Within PET-MAD-S 1.6 (machine-learned potential), RuPtAl2 (space group P4/mmm) (P4/mmm order with 67% unlike pairs) is found to have an atomic volume of 13.7 Å³ per atom. alpha-V₃S was studied in DFT-PBEsol, where its atomic volume equals 12.2 Å³ per atom. As measured, V3S (I-42m) has a volume of 12.86 Å³/atom (diffraction). C₄H₆N₄O₃S₂ (space group P1̄) (-1% biaxial strain in the (100) plane) was studied in r2SCAN+D3(BJ), where its atomic volume equals 10.4 Å³ per atom. In the lab, unstrained C4H6N4O3S2 (P-1) shows a volume of 10.81 Å³/atom (100 K, diffraction). Within PET-OMat-S (machine-learned potential), CrRu₂ (space group C2/m) (+1.2% biaxial strain in the (001) plane) is found to have an atomic volume of 13.3 Å³ per atom.